{"compound": "27R-SiC", "space_group": "R3m", "system": "under biaxial strain of -1% in the (0001) plane", "method": "PBEsol", "calculated E_gap [eV]": 1.85, "experimental value": "unstrained SiC (phase not stated): band gap = 3.23 eV (one of several polytypes)"}
{"compound": "SnC2", "space_group": "P-3m1", "method": "PBEsol", "calculated E_gap [eV]": 0.00}
{"compound": "h-BN", "method": "r2SCAN+rVV10", "calculated E_gap [eV]": 4.12, "experimental value": "band gap = 6.4 eV (hexagonal, approximate)"}
{"compound": "YInO3", "space_group": "R32", "method": "HSEsol", "calculated E_gap [eV]": 3.91, "experimental value": "YInO3 (P63cm): band gap = 3.8 eV (powder, diffuse reflectance edge)"}